Computed values

Q: What does SCAN give for IrMoSr (P4/nmm)?
A: The volume is 24 A^3/atom.

Q: What does M08-HX give for carbon (Fd-3m)?
A: The computed band-gap energy is 7.9 eV.
Experiment gives C (Fd-3m) a band gap of 5.45 eV (diamond).

Q: What does HSE06+D3(BJ) give for SiS2F5 (C2/m)?
A: The volume is 14 A^3/atom.

Q: What does MACE-MPA-0 (machine-learned potential) give for Ba10LaEu (I4/mmm)?
A: The modulus of rigidity (Hill average) is 5.24 GPa, the Hill Young's modulus E<sub>H</sub> is 13.85 GPa, the elastic stiffness constant C<sub>11</sub> is 22.50 GPa, the elastic stiffness constant C<sub>12</sub> is 4.30 GPa, the elastic stiffness constant C<sub>13</sub> is 12.02 GPa and the elastic stiffness constant C<sub>33</sub> is 15.17 GPa.

Task: estimate the DFT (PBEsol) result for cubic antiperovskite AuCa<sub>3</sub>N.
Answer: volume 22 A^3/atom
When AuCa3N (Pm-3m) is measured, the volume is 22.42 Å³/atom (diffraction).

Task: estimate the DFT (PBEsol) result for FeKLa<sub>2</sub>O<sub>6</sub> (R-3).
Answer: volume 14 A^3/atom

Task: estimate the DFT-LDA result for CsRb2I3 (P-3m1).
Answer: bulk modulus K 16 GPa

Q: What does PET-MAD-S 1.6+D3(BJ) (machine-learned potential) give for Cl<sub>6</sub>InSb (P312)?
A: The volume is 28 A^3/atom.